Calculated properties

With HSE06, we obtain for NaMnBi [P4/nmm] a m_h* (harmonic average over directions) of 0.245 m_0 and a highest spin magnetic moment among all atomic sites of 4.528 μ_B. As measured, it has an ordered moment of 4.58 μB (PbFCl type, for Mn, extrapolated to 0 K).
Calculations on HgB₂C₈N₈ [P3̄m1] (at 0.5 GPa) with r²SCAN+D3(BJ) (remark: doubtful) yield a m_h* (harmonic average over directions) of 3.574 m_0.
Calculations on ScAgS2O8 [C2/m] with PBEsol (remark: doubtful) yield a m_h* (harmonic average over directions) of 2.654 m_0.
With WC, we obtain for BaScGeF [P4/nmm] (remark: doubtful) a m_h* (harmonic average over directions) of 1.004 m_0.
With PBEsol+U, we obtain for Sr₃NiO₄ [Pm3̄m] (remark: not the ground state) a m_h* (harmonic average over directions) of 0.950 m_0 and a highest spin magnetic moment among all atomic sites of 1.856 μ_B.
With r2SCAN, we obtain for C₆HCl₂N₃O₆ [C2] (at 1.5 GPa) (remark: doubtful) a m_h* (harmonic average over directions) of 4.400 m_0.
With PBEsol, we obtain for scandium oxychloride [Pmmn] (remark: doubtful) a m_h* (harmonic average over directions) of 0.887 m_0.
Calculations on Au₂HgSiS₃Se [Cm] with r2SCAN yield a m_h* (harmonic average over directions) of 0.453 m_0.
Calculations on BaSrPCl [R3m] with PBEsol (remark: doubtful) yield a m_h* (harmonic average over directions) of 0.838 m_0.
With BLYP+D3(BJ), we obtain for GaB₄As₃PSb [P1] a m_h* (harmonic average over directions) of 0.237 m_0.
Calculations on CaAgTeBr [R-3m] (on the lattice of CaAgTeI) with rev-vdW-DF2 yield a m_h* (harmonic average over directions) of 0.539 m_0.
With PBEsol+D3(BJ)+SOC, we obtain for Kr [Fm-3m] (+1% biaxial strain in the (111) plane) (remark: doubtful) a m_h* (harmonic average over directions) of 2.641 m_0.
With PBEsol, we obtain for MgCdS2 [P-4m2] a m_h* (harmonic average over directions) of 0.522 m_0, an arithmetic mean of the Voigt and Reuss shear moduli of 17.64 GPa, an isotropic Young's modulus in the Voigt–Reuss–Hill (VRH) scheme of 48.19 GPa, an elastic tensor component C11 of 90.07 GPa and an elastic tensor component C12 of 37.62 GPa.
With SG4, we obtain for ordered Cs₁.₅Na₁.₅Sb [P3m1] (remark: doubtful: the gap is so narrow that the bands may be inverted) a m_h* (harmonic average over directions) of 2.465 m_0.
With PBEsol, we obtain for aluminum selenide [Pna2₁] a m_h* (harmonic average over directions) of 0.315 m_0.
With rev-vdW-DF2, we obtain for ordered SnS₁.₅Se₀.₅ [P3m1] (+2% isotropic strain within the (0001) plane) a m_h* (harmonic average over directions) of 0.735 m_0, an elastic strain energy of 7.682 meV atom⁻¹ and a mean biaxial stress (tension positive) of 2.496 GPa.
With r2SCAN, we obtain for PbGe4O9 [C2] (+3.6% uniaxial strain along [100]) (remark: doubtful) a m_h* (harmonic average over directions) of 2.817 m_0.
Calculations on Cl [Cmce] with HSE06+D3 (remark: doubtful) yield a m_h* (harmonic average over directions) of 2.466 m_0.
With rVV10, we obtain for C₁₈H₁₀Cl₂Sb₂ [P2₁/c] a m_h* (harmonic average over directions) of 2.362 m_0.
With LMBJ, we obtain for HfSn₂S₆ [C2/m] a m_h* (harmonic average over directions) of 0.950 m_0.
With PBEsol, we obtain for Al₂SnGeO₇ [Cm] a m_h* (harmonic average over directions) of 2.773 m_0.
Calculations on layered lithium chromium oxide (ε_[0001] = +1.6%, uniaxial) with PBEsol+U (remark: not the ground state) yield a m_h* (harmonic average over directions) of 2.917 m_0, a highest spin magnetic moment among all atomic sites of 2.519 μ_B, an elastic strain energy of 1.259 meV atom⁻¹ and a σ (uniaxial, tension positive) of 2.907 GPa. Experimentally, unstrained LiCrO2 (R-3m) has an ordered moment of 2.68 μB (for Cr, neutron diffraction).
With AM05, we obtain for Ba₄Zr₃TiO₁₂ [P4/mmm] (at 2 GPa) (remark: doubtful) a m_h* (harmonic average over directions) of 1.433 m_0.
With EV93, we obtain for Hg₃PbTe₄ [P4̄3m] (remark: doubtful: the gap is so narrow that the bands may be inverted) a m_h* (harmonic average over directions) of 1.238 m_0.